Computed values

With PBE, we obtain for Cd2 Se1 Te1 (R-3m) a V/N of 26 Å3/atom. With PBEsol, we obtain for Se1 Te5 Zn6 (Cm) a V/N of 27 Å3/atom. With SevenNet-l3i5 (machine-learned potential), we obtain for Sn2ZrTiO6 (Pmm2) a V/N of 14 Å3/atom. With PBEsol, we obtain for Al1 C2 W3 (P6_3/mmc) a V/N of 12 Å3/atom. Calculations on Mo1 Ru3 (P6_3/mmc) with PBEsol yield a V/N of 14 Å3/atom. Calculations on ZrTiO4 (zirconium titanate) (Cmmm) (uniaxially strained by +2.25% along [010]) with PET-OMAD-S (machine-learned potential) yield a V/N of 12 Å3/atom. With PBE, we obtain for Br1 Cs2 I1 (P4/mmm) a V/N of 56 Å3/atom. With MACE-MPA-0 (machine-learned potential), we obtain for In2 Nb1 Se4 Ta1 (P-6m2) (pressurized to 4.5 GPa) a V/N of 23 Å3/atom. With PBE, we obtain for Mg1 O4 Zn3 (R3m) ((10-10) biaxial strain, ε = -0.5%) a V/N of 12 Å3/atom. Experiment gives unstrained CsCl (Pm-3m) a volume of 35.04 Å³/atom (diffraction). With PBEsol, we obtain for alpha-cesium chloride ((111) biaxial strain, ε = -0.5%) a V/N of 33 Å3/atom. Calculations on Zr2CSn MAX phase ((0001) biaxial strain, ε = +1.5%) with PET-OMat-S (machine-learned potential) yield a V/N of 19 Å3/atom. With MACE-MPA-0 (machine-learned potential), we obtain for Al5 B1 Ga2 N8 (P3m1) a V/N of 10 Å3/atom. Calculations on Al1 As1 Ga1 In2 P3 (Pmm2) (pressurized to 1 GPa) with PBE yield a V/N of 24 Å3/atom. Experiment gives Co (P63/mmc) a volume of 11.08 Å³/atom (diffraction). With SevenNet-l3i5 (machine-learned potential), we obtain for hcp Co (P63/mmc) (started as hcp) a V/N of 11 Å3/atom. With PBE, we obtain for Al1 Bi2 Fe1 O6 (R3) a V/N of 12 Å3/atom. With r2SCAN+SOC, we obtain for ZnSnSb2 (zinc tin antimonide) (P-4m2) a V/N of 32 Å3/atom. With PBE+U, we obtain for F2 Mn2 Na2 O3 (C2/m) a V/N of 16 Å3/atom. In experiments on unstrained Na2CO3 (C2/m), the volume is 11.56 Å³/atom (295 K, diffraction). Calculations on natrite (sodium carbonate) ((010) biaxial strain, ε = +2%) with PBE yield a V/N of 12 Å3/atom. Calculations on HfZrTa2Si4 (Pm) with PET-OMat-S (machine-learned potential) yield a V/N of 16 Å3/atom. Calculations on MnS2 (manganese disulfide) (Pa-3) (FM spin arrangement) with LDA yield a V/N of 13 Å3/atom. Calculations on Ga3 In5 S2 Se6 (P3m1) (uniaxially strained by +0.8% along [0001]) with PBE+D3(BJ) yield a V/N of 27 Å3/atom. With PBEsol, we obtain for Hg1 Mg5 S1 Te5 (Cm) a V/N of 31 Å3/atom. With PET-OMat-S (machine-learned potential), we obtain for Na2 Nb1 O6 Ta1 (P4/mmm) (uniaxially strained by -3% along [100]) a V/N of 12 Å3/atom. Calculations on Mo7 N8 W1 (P-6m2) with PET-OMat-S (machine-learned potential) yield a V/N of 10 Å3/atom. With rev-vdW-DF2, we obtain for B2 Ga1 N3 (P-6m2) a V/N of 11 Å3/atom. With PET-OMat-S (machine-learned potential), we obtain for Al4 Ni3 Pt1 (P4/mmm) a V/N of 13 Å3/atom. With SevenNet-0 (machine-learned potential), we obtain for Al1 C1 Ti3 (Pm-3m) (pressurized to 6 GPa) a V/N of 14 Å3/atom. Calculations on GaAlBN3 (Cm) (at 8 GPa) with LDA yield a V/N of 9 Å3/atom. Calculations on Fe3 Mn3 Sn2 (P-6m2) ((0001) biaxial strain, ε = -1.5%) with MACE-MPA-0 (machine-learned potential) yield a V/N of 14 Å3/atom. Calculations on Ga2 In4 P1 Sb5 (P3m1) with PBEsol yield a V/N of 31 Å3/atom. With r²SCAN, we obtain for C7 Ge1 (P-43m) ((001) biaxial strain, ε = +0.5%) a V/N of 7 Å3/atom. With PBE+U, we obtain for Al2 Eu3 Ga1 Si3 (P6_3/mmc) a V/N of 24 Å3/atom.